hybrid DFT (HSE06) predicts that H7 Mg2 Mn1 (P4$_{2}$nm) has a calculated smallest direct band-gap energy E$_{g}$,dir of 4.00 eV.
hybrid DFT (HSE06) predicts that ordered In$_{0.5}$Al$_{0.5}$Cl$_{2}$ (P2$_{1}$/c) has a calculated smallest direct band-gap energy E$_{g}$,dir of 4.87 eV.
r2SCAN+U gives CaFeF6 (C2/c) a calculated smallest direct band-gap energy E$_{g}$,dir of 0.80 eV.
hybrid DFT (HSE06) gives Li4 O4 Ti1 (P4/nmm) a calculated smallest direct band-gap energy E$_{g}$,dir of 4.73 eV, a mass density of 2.12 g/cm³ and an energy relative to competing phases of 171 meV atom⁻¹.
DFT (PBE) predicts that Ag1 Cs1 Se1 (Cmcm) has a calculated smallest direct band-gap energy E$_{g}$,dir of 1.76 eV.
hybrid DFT (HSE06) predicts that LaTaO4 (P2/c) has a calculated smallest direct band-gap energy E$_{g}$,dir of 5.84 eV, a mass density of 7.72 g/cm³ and an energy relative to competing phases of -53 meV atom⁻¹.
DFT (r2SCAN) predicts that Ga1 O6 Pa1 Ra2 (Fm$\bar{3}$m) has a calculated smallest direct band-gap energy E$_{g}$,dir of 3.51 eV.
hybrid DFT (HSE06) predicts that α-MoTe$_{2}$ has a calculated smallest direct band-gap energy E$_{g}$,dir of 1.49 eV. Experimentally, it has a smallest direct gap of 1.03 eV (room-temperature photoluminescence).
r2SCAN0 gives B2 F7 Rb1 (C2) a calculated smallest direct band-gap energy E$_{g}$,dir of 11.41 eV, a mass density of 2.09 g/cm³ and an energy relative to competing phases of 16 meV atom⁻¹.
r2SCAN+U gives F4 Mn1 Na1 (P2$_{1}$/c) a calculated smallest direct band-gap energy E$_{g}$,dir of 2.22 eV.
DFT (r2SCAN) predicts that K2HfO3 (Cmcm) has a calculated smallest direct band-gap energy E$_{g}$,dir of 4.20 eV.
r2SCANh gives Sr2ZnMoO6 (I4/m) a calculated smallest direct band-gap energy E$_{g}$,dir of 3.65 eV, a mass density of 5.83 g/cm³ and an energy relative to competing phases of 4 meV atom⁻¹.
r2SCAN+rVV10 predicts that Al(OH)$_{2}$F·2H$_{2}$O (Pnnm) has a calculated smallest direct band-gap energy E$_{g}$,dir of 6.37 eV.
r2SCAN+rVV10 gives C2 Cl2 Cr2 Ti1 (P$\bar{3}$m1) a calculated smallest direct band-gap energy E$_{g}$,dir of 0.72 eV.
hybrid DFT (HSE06) gives P2 Sn1 Zn1 (R3m) a calculated smallest direct band-gap energy E$_{g}$,dir of 0.51 eV. Measurements on P2 Sn1 Zn1 (I-42d) find a band gap of 1.66 eV.
r2SCANh gives CdSnP$_{2}$ chalcopyrite a calculated smallest direct band-gap energy E$_{g}$,dir of 1.28 eV, a mass density of 4.80 g/cm³ and an energy relative to competing phases of -27 meV atom⁻¹. In the lab, it shows a band gap of 1.17 eV (chalcopyrite, 298 K, direct) and a density of 4.86 g/cm³ (chalcopyrite, from lattice constants).
DFT (r2SCAN) predicts that Ag1 Na1 Se1 (P6$_{3}$mc) has a calculated smallest direct band-gap energy E$_{g}$,dir of 0.34 eV.
DFT (PBE) predicts that Cr1 I1 Se1 (F$\bar{4}$3m) has a calculated smallest direct band-gap energy E$_{g}$,dir of 0.71 eV.
DFT (r2SCAN) gives PbTaF7 (P21/m) a calculated smallest direct band-gap energy E$_{g}$,dir of 5.82 eV.
hybrid DFT (HSE06) predicts that PdSe4Cl2 (I4mm) has a calculated smallest direct band-gap energy E$_{g}$,dir of 1.04 eV.
r2SCAN+U+rVV10 gives Fe2 Mn3 O6 (C2/m) a calculated smallest direct band-gap energy E$_{g}$,dir of 1.44 eV.
hybrid DFT (HSE06) predicts that Bi1 Te2 Tl1 (R$\bar{3}$m) has a calculated smallest direct band-gap energy E$_{g}$,dir of 0.68 eV.
HSEsol gives Be1 Na1 Sb1 (P6$_{3}$/mmc) a calculated smallest direct band-gap energy E$_{g}$,dir of 2.12 eV, a mass density of 3.76 g/cm³ and an energy relative to competing phases of -5 meV atom⁻¹. Experimentally, it has a density of 3.71 g/cm³ (Ni2In type, directly measured density).
hybrid DFT (HSE06) gives Ag1 Fe1 Mn2 Se4 (P$\bar{4}$2m) a calculated smallest direct band-gap energy E$_{g}$,dir of 1.84 eV.